Calculated properties

When trigonal SrMg₂SbBi (P3m1) is calculated with DFT-LDA (remark: without LO-TO splitting), the highest zone-center phonon is 238 cm⁻¹. We ran optB88-vdW on tetragonal ordered Hf₀.₅Ti₀.₅Al (P4/mmm) (remark: without LO-TO splitting) and found that its highest zone-center phonon is 299 cm⁻¹. We ran DFT (r2SCAN) on tetragonal Hf₂Pb (I4/mmm) (remark: without LO-TO splitting) and found that its highest zone-center phonon is 146 cm⁻¹. When rhombohedral ordered In₀.₆Al₀.₄As₀.₂Sb₀.₈ (R3m) (at 1.5 GPa) is calculated with SevenNet-l3i5 (machine-learned potential) (remark: without LO-TO splitting), the highest zone-center phonon is 335 cm⁻¹. When orthorhombic WCoCu (Imm2) is calculated with DFT (r2SCAN) (remark: without LO-TO splitting), the highest zone-center phonon is 266 cm⁻¹. When CoNiGeSi3 (R3m) (+0.8% uniaxial strain along [0001]) is calculated with SevenNet-l3i5 (machine-learned potential) (remark: without LO-TO splitting), the highest zone-center phonon is 357 cm⁻¹. When HgIn4As4Te (R3m) is calculated with DFT (PBEsol) (remark: without LO-TO splitting), the highest zone-center phonon is 214 cm⁻¹. We ran DFT (PBEsol) on CsSrH2F (P4/mmm) (+3% biaxial strain in the (001) plane, other dimensions held) (remark: without LO-TO splitting) and found that its highest zone-center phonon is 924 cm⁻¹. We ran PET-OMat-S (machine-learned potential) on orthorhombic Y₂Pt₂Cu (Immm) (remark: without LO-TO splitting) and found that its highest zone-center phonon is 206 cm⁻¹. When rhombohedral Cd₂Cu₅O₇ (R3m) is calculated with MACE-MPA-0 (machine-learned potential) (remark: without LO-TO splitting), the highest zone-center phonon is 527 cm⁻¹. When Heusler MnCo2Si (Fm-3m) (+4.5% biaxial strain in the (110) plane, other dimensions held) is calculated with DFT (r2SCAN) (remark: without LO-TO splitting), the highest zone-center phonon is 304 cm⁻¹. When monoclinic PdSeO₃ (P2₁/m) (ε_biax = -2.4% in the (001) plane, all other strains zero) is calculated with rVV10 (remark: doubtful: it relaxed to a cell whose proportions differ from the given one's by over 8%; without LO-TO splitting), the highest zone-center phonon is 703 cm⁻¹. We ran DFT (PBEsol) on monoclinic Ba₂ReH₇ (Cm) (under biaxial strain of +1.6% in the (001) plane) (remark: without LO-TO splitting) and found that its highest zone-center phonon is 1982 cm⁻¹. When monoclinic CsAgF₅ (C2/m) is calculated with hybrid DFT (HSE06) (remark: without LO-TO splitting), the highest zone-center phonon is 620 cm⁻¹. We ran PET-OMat-S (machine-learned potential) on rhombohedral Y₂Sc₃In₂N₇ (R3m) (under biaxial strain of -1.5% in the (0001) plane) (remark: without LO-TO splitting) and found that its highest zone-center phonon is 612 cm⁻¹. We ran DFT (r2SCAN) on CdZn3S3Se (R3m) (remark: without LO-TO splitting) and found that its highest zone-center phonon is 338 cm⁻¹. We ran hybrid DFT (HSE06) on orthorhombic W₅Pt (Cmmm) (remark: without LO-TO splitting) and found that its highest zone-center phonon is 204 cm⁻¹. We ran DFT (PBEsol) on Ti2CoPb (F-43m) (on the lattice of Ti2CoAl) (remark: without LO-TO splitting) and found that its highest zone-center phonon is 307 cm⁻¹. When rhombohedral ordered TlGaSe₁.₅Te₀.₅ (R3m) is calculated with r2SCAN+D3(BJ) (remark: without LO-TO splitting), the highest zone-center phonon is 285 cm⁻¹. When WC-type ZrSe is calculated with DFT (PBEsol) (remark: without LO-TO splitting), the highest zone-center phonon is 240 cm⁻¹. When rhombohedral GeBiTe₃ (R3̄) (same cell size and shape as SiBiTe₃) is calculated with HSE06+D3(BJ) (remark: without LO-TO splitting), the highest zone-center phonon is 301 cm⁻¹. When orthorhombic GaAl₂Sb₃ (Immm) is calculated with hybrid DFT (HSE06) (remark: without LO-TO splitting), the highest zone-center phonon is 233 cm⁻¹. We ran DFT (r2SCAN) on orthorhombic AgCu₂Bi (Pmmn) (remark: without LO-TO splitting) and found that its highest zone-center phonon is 203 cm⁻¹. When trigonal Fe₂Si (P3̄m1) (under biaxial strain of +0.5% in the (0001) plane) is calculated with SevenNet-l3i5 (machine-learned potential) (remark: without LO-TO splitting), the highest zone-center phonon is 342 cm⁻¹. We ran DFT (r2SCAN) on Al4Se3O2 (C2/m) (remark: without LO-TO splitting) and found that its highest zone-center phonon is 663 cm⁻¹. We ran DFT (PBEsol) on K4GaBr5 (I4) (+3% biaxial strain in the (001) plane, other dimensions held) (remark: without LO-TO splitting) and found that its highest zone-center phonon is 124 cm⁻¹. We ran rev-vdW-DF2 on 2H-WSe₂ ([11̄00]–[112̄0] shear strain: +6.75%) (remark: without LO-TO splitting) and found that its highest zone-center phonon is 299 cm⁻¹. Experimentally, unstrained WSe2 (P63/mmc) has a highest zone-centre phonon of 310 cm⁻¹ (resonant Raman scattering). We ran DFT (PBEsol) on tetragonal ordered CaS₀.₂Te₀.₈ (I4̄m2) (remark: without LO-TO splitting) and found that its highest zone-center phonon is 303 cm⁻¹. We ran DFT (PBEsol) on rhombohedral KLu₂FeO₆ (R3̄) (remark: without LO-TO splitting) and found that its highest zone-center phonon is 697 cm⁻¹. We ran BLYP on tetragonal TiAuIn₂ (P4/mmm) (remark: without LO-TO splitting) and found that its highest zone-center phonon is 182 cm⁻¹. When trigonal Ti₅MoAl₂C₄ (P3m1) is calculated with DFT (PBEsol) (remark: without LO-TO splitting), the highest zone-center phonon is 685 cm⁻¹. When rhombohedral La₂CoSn (R3m) (under biaxial strain of -1.6% in the (112̄0) plane) is calculated with DFT (r2SCAN) (remark: without LO-TO splitting), the highest zone-center phonon is 185 cm⁻¹.